| Crystal | Symmetry | Method | Cell volume per atom [Å^3/atom] | measured |
|---|---|---|---|---|
| tetragonal La₃Y₄Ag intermetallic | P4/mmm | DFT (r2SCAN) | 32.6 | - |
| monoclinic Ag₃Sb₃O₁₄P₂ | P2₁/c | DFT (r2SCAN) | 12.4 | - |
| monoclinic Mg₂PdH₄ (magnesium palladium hydride) | C2/c | DFT (r2SCAN) | 10.9 | - |
| SnSi7N10 | Pc | DFT (r2SCAN) | 11.9 | - |
| KPrP4O12 | C2/c | DFT (r2SCAN) | 13.8 | KPrP4O12 (P21): volume 13.73 Å³/atom (296 K, diffraction) |
| rhombohedral K₃Tb₃ThSe₈ (potassium terbium thorium selenide) | R-3m | r²SCAN+rVV10 | 30.9 | - |
| rhombohedral SrScB₂O₆ | R-3 | DFT (r2SCAN) | 12.2 | - |
| CaGa2Br6 | R3 | r²SCAN+rVV10 | 31.9 | - |
| Mg2HfZrRh4 | P4/mmm | DFT (r2SCAN) | 16.0 | - |
| tetragonal NH₆PO₄ | I-42d | DFT (r2SCAN) | 8.6 | NH6PO4 (P212121): volume 8.85 Å³/atom (diffraction) |
| orthorhombic Ag₄InGa₃ intermetallic | Imm2 | DFT (r2SCAN) | 18.7 | - |
| NiIr5Ga6 | P2/m | DFT (r2SCAN) | 13.6 | - |